Simulation summary

formula	symmetry	system	method	remark	mean atomic volume [Å^3/atom]	measured
Sc2AlN3	I4/mmm	-	r2SCAN meta-GGA	-	10.5	-
CuAgS2C2O6F6	R3	-	r2SCAN+D3(BJ)	-	13.3	-
MgCu5	P-62m	-	TM	-	12.2	-
CsK2Co3Se6	C2/m	-	r2SCAN meta-GGA	-	22.2	-
GaAlB2P4	Amm2	-2% biaxial strain in the (001) plane	revM06	-	15.2	-
PdPtF6	R-3	-	HSE06 hybrid DFT	doubtful: it relaxed to a cell whose proportions differ from the given one's by over 8%	14.6	volume = 13.11 Å³/atom (diffraction)
VNi2Si3	P-4m2	-	DFT-LDA	-	12.9	-
InHgBi2As2	Pm	-	AM05	-	26.1	-
ZrTa2C	Cmmm	-	DFT (PBEsol)	-	15.9	-
ordered Pd2Si0.5Ge0.5	Imma	-	r2SCAN meta-GGA	-	15.0	-
AgAlTe2	Pmn2_1	-	HSE06 hybrid DFT	-	31.1	AgAlTe2 (I-42d): volume = 29.31 Å³/atom (diffraction)
LiSnAs	R-3m	-	SevenNet-0 (machine-learned potential)	-	23.3	-